Computed values

| formula | space group | system | method | remark | volume [Å³/atom] | lab value |
|---|---|---|---|---|---|---|
| monoclinic Hf3O8Zr | C2/m, No. 12 | -2% biaxial strain parallel to (001) | PET-OMAD-S+D3(BJ) (machine-learned potential) | - | 12.1 | - |
| Sn2Pb3CGe4 | Imm2 | - | PET-OMAD-S (machine-learned potential) | - | 27.4 | - |
| monoclinic AlAs5Ga7P3 | Pm, No. 6 | -1% biaxial strain parallel to (001) | DFT-PBEsol | - | 21.4 | - |
| triclinic Ge4SSe3 | P-1, No. 2 | - | rev-vdW-DF2 | - | 22.9 | - |
| rhombohedral BiSbSe3 | R3m, No. 160 | -1% [11-20] uniaxial strain | PBE+D3(BJ) | - | 27.1 | - |
| hexagonal Mo3Te3Tl | P63/m, No. 176 | - | DFT-PBEsol | - | 25.1 | volume = 25.20 Å³/atom (diffraction) |
| cubic Li2S | Pn-3m, No. 224 | - | MACE-MPA-0 (machine-learned potential) | - | 24.4 | Li2S (Fm-3m): volume = 15.62 Å³/atom (diffraction) |
| cubic perovskite BaIrO3 | - | - | DFT-PBEsol | doubtful | 12.9 | volume = 13.79 Å³/atom (diffraction) |
| tetragonal BFe2Ni | I-4, No. 82 | +1.5% biaxial strain parallel to (001) | SevenNet-l3i5 (machine-learned potential) | - | 9.7 | - |
| monoclinic MnNa3Ni2O6 | C2/m, No. 12 | - | PBE+U | - | 10.4 | - |
| monoclinic GeO8Si2Sn | Pm, No. 6 | +1.6% [001] uniaxial strain | DFT-PBEsol | - | 9.4 | - |
| BiSbTe3 | Cc | - | DFT-PBE | - | 35.7 | - |